DFT results

RuIn<sub>3</sub>K<sub>3</sub>O<sub>8</sub> (space group R-3m, No. 166) by r²SCAN -> volume 15.0 Å³/atom
Rh<sub>4</sub>NiMn<sub>5</sub> (space group P4/mmm, No. 123) by r²SCAN -> volume 13.6 Å³/atom
C<sub>4</sub>H<sub>10</sub>Cl<sub>4</sub>MoO<sub>2</sub> (space group Cc, No. 9) by r²SCAN+rVV10 -> volume 12.3 Å³/atom [experiment: volume 12.71 Å³/atom (100 K, diffraction)]
Pb2SnS3 (space group Imm2) by r²SCAN+rVV10 -> volume 25.6 Å³/atom
GaZn<sub>2</sub>Mg<sub>2</sub>Ca<sub>5</sub> (space group P4/mbm, No. 127) by r²SCAN -> volume 28.4 Å³/atom
InY<sub>2</sub>K<sub>3</sub>Se<sub>6</sub> (space group C2/m, No. 12) by r²SCAN+rVV10 -> volume 28.1 Å³/atom
Ir<sub>2</sub>RuMg<sub>8</sub> (space group Immm, No. 71) by r²SCAN -> volume 17.4 Å³/atom
Sr2AlZrS5 (space group Cmc21) by r²SCAN -> volume 22.9 Å³/atom
ZrCe<sub>2</sub>Li<sub>3</sub>S<sub>6</sub> (space group C2/m, No. 12) by r²SCAN -> volume 20.9 Å³/atom
TiCuSn2 (space group P4/nmm) by r²SCAN -> volume 18.6 Å³/atom
AgCoBa<sub>2</sub>N (space group P4/mmm, No. 123) by r²SCAN -> volume 24.2 Å³/atom
AuScGe (space group P-6m2, No. 187) by r²SCAN -> volume 18.6 Å³/atom [experiment: AuScGe (P63mc): volume 18.34 Å³/atom (diffraction)]
Pt<sub>2</sub>Y<sub>3</sub> (space group P-3m1, No. 164) by r²SCAN -> volume 24.6 Å³/atom
Sn<sub>2</sub>PdLa<sub>8</sub> (space group C2/m, No. 12) by r²SCAN -> volume 32.7 Å³/atom
SnFe<sub>2</sub>Sb<sub>2</sub> (space group C2/c, No. 15) by r²SCAN -> volume 21.0 Å³/atom
CrSe3 (space group P21/c) by r²SCAN+rVV10 -> volume 22.2 Å³/atom
V<sub>2</sub>Mn<sub>2</sub>CsO<sub>7</sub>Cl (space group Pma2, No. 28) by r²SCAN+U -> volume 16.9 Å³/atom
NiPSe<sub>3</sub> (space group R-3, No. 148) by r²SCAN+rVV10 -> volume 21.4 Å³/atom
La<sub>4</sub>SbPSe<sub>2</sub> (space group P2/m, No. 10) by r²SCAN+rVV10 -> volume 29.7 Å³/atom
Na<sub>2</sub>S<sub>5</sub> (space group Pnma, No. 62) by r²SCAN -> volume 23.2 Å³/atom [experiment: volume 23.19 Å³/atom (diffraction)]
PuAs (space group Pm-3m) by r²SCAN -> volume 22.9 Å³/atom
Mg3AgBi (space group P21/m) by r²SCAN -> volume 23.5 Å³/atom
MoCaSr<sub>2</sub>O<sub>6</sub> (space group C2/m, No. 12) by r²SCAN -> volume 13.8 Å³/atom [experiment: MoCaSr2O6 (P21/c): volume 13.79 Å³/atom (diffraction)]
MnW<sub>2</sub>B<sub>2</sub> (space group P4/mbm, No. 127) by r²SCAN -> volume 10.6 Å³/atom [experiment: volume 10.58 Å³/atom (diffraction)]